DFT results

Within GW (G0W0 from HSE06), chalcopyrite ZnSnSb₂ is found to have a calculated minimum direct energy gap of 0.63 eV, a renormalisation factor Z at the valence-band maximum of 0.76 and a QP renormalization factor Z_CBM of 0.77. As measured, it has a band gap of 0.4 eV (chalcopyrite).
rhombohedral CsRb₂Al₃F₁₂ (space group R3̄m, No. 166) was studied in HSE06, where its calculated minimum direct energy gap equals 8.62 eV and its calculated E_g (with SOC) equals 8.55 eV.
orthorhombic NaNbO₃ (space group Pna2₁, No. 33) was studied in HSE06, where its calculated minimum direct energy gap equals 3.88 eV and its calculated E_g (with SOC) equals 3.88 eV. In experiments on NaNbO3 (Pbcm), the smallest direct gap is 4.45 eV (295 K, spectroscopic ellipsometry). In experiments on NaNbO3 (perovskite, Pbcm), the band gap is 3.3 eV.
monoclinic LiAsO₃ (space group C2/c, No. 15) was studied in HSE06, where its calculated minimum direct energy gap equals 5.45 eV and its calculated E_g (with SOC) equals 5.31 eV.
Within HSE06, monoclinic C₆H₁₄Cl₂MnN₂O₄ (space group P2₁, No. 4) is found to have a calculated minimum direct energy gap of 5.13 eV.
rhombohedral Mg₂GaVO₆ (space group R3, No. 146) was studied in HSE06, where its calculated minimum direct energy gap equals 3.66 eV and its calculated E_g (with SOC) equals 3.63 eV.
monoclinic RbAgAu₂S₂ (space group C2/m, No. 12) was studied in HSE06, where its calculated minimum direct energy gap equals 2.52 eV, its calculated E_g (with SOC) equals 2.09 eV and its calculated minimum direct band gap with spin-orbit coupling equals 2.40 eV.
Within HSE06, monoclinic Rb₃NaCu₂Cl₈ (space group C2/m, No. 12) is found to have a calculated minimum direct energy gap of 2.33 eV.
Within HSE06, triclinic C₁₂H₁₁ClO₄S (space group P1̄, No. 2) is found to have a calculated minimum direct energy gap of 4.41 eV and a calculated E_g (with SOC) of 4.31 eV.
Within HSE06, monoclinic Ca₂CoO₄ (space group P2₁/c, No. 14) is found to have a calculated minimum direct energy gap of 3.05 eV.
Within HSE06, orthorhombic LaBr₃ (space group Cmcm, No. 63) is found to have a calculated minimum direct energy gap of 4.06 eV, a calculated E_g (with SOC) of 3.70 eV and a calculated minimum direct band gap with spin-orbit coupling of 4.00 eV. In experiments on LaBr3 (P63/m), the band gap is 5.9 eV and the optical gap is 5.4 eV (10 K, synchrotron luminescence excitation spectra).
Within HSE06, monoclinic AgBi₂Se₃F (space group P2₁/m, No. 11) is found to have a calculated minimum direct energy gap of 1.46 eV, a calculated E_g (with SOC) of 0.61 eV and a calculated minimum direct band gap with spin-orbit coupling of 0.84 eV.
monoclinic Tl₃VCl₇ (space group Cm, No. 8) was studied in r2SCAN+U+rVV10, where its calculated minimum direct energy gap equals 0.61 eV and its calculated E_g (with SOC) equals 0.54 eV.
monoclinic CsBeTiTe₃ (space group P2₁/m, No. 11) was studied in HSE06, where its calculated minimum direct energy gap equals 0.86 eV.
cubic Li₆MnBr₈ (space group Fm3̄m, No. 225) was studied in HSE06, where its calculated minimum direct energy gap equals 5.00 eV.
Within HSE06, monoclinic ThSnTe₃ (space group P2₁/m, No. 11) is found to have a calculated minimum direct energy gap of 1.05 eV, a calculated E_g (with SOC) of 1.01 eV and a calculated minimum direct band gap with spin-orbit coupling of 1.01 eV.